Simulation summary

* TiSSe, 2D form: DFT-PBEsol (remark: doubtful) conduction band minimum below the vacuum level 5.81 eV
* In3GaSe4 (P3m1): PBE+D3(BJ) ΔE$_f$ -0.48 eV atom⁻¹
* Mo2MnB2 (P4/mbm): DFT-PBEsol (remark: not the ground state) calculated density 8.609 g/cc, average nearest-neighbor distance 2.126 angstrom, cell parameter a 5.745 angstrom, lattice parameter c 3.137 angstrom, avg. NN distance at the Mo site (6 neighbors) 2.319 angstrom
* Cu5Zn2O7 (C2/m): DFT-PBEsol net spin moment 0.01 μB/atom
* ordered CdS$_{0.5}$Te$_{0.5}$ (R3m), under 1.5 GPa pressure: DFT-PBEsol volume 28.5 Å³/atom
* ZrPtGe (F-43m): PET-OMat-S (machine-learned potential) volume 19.9 Å³/atom; vs lab value: ZrPtGe (Pnma): volume 16.91 Å³/atom (295 K, diffraction)
* Ge$_5$HfN$_8$ (I-4): DFT-PBEsol calculated density 6.494 g/cc, average nearest-neighbor distance 1.857 angstrom, cell parameter a 6.956 angstrom, lattice parameter c 6.909 angstrom, avg. NN distance at the Hf site (4 neighbors) 1.998 angstrom
* Li6PAs (P-6m2), +4.5% biaxial strain in the (10-10) plane: GW (G0W0 from PBE) computed min. direct gap 2.229 eV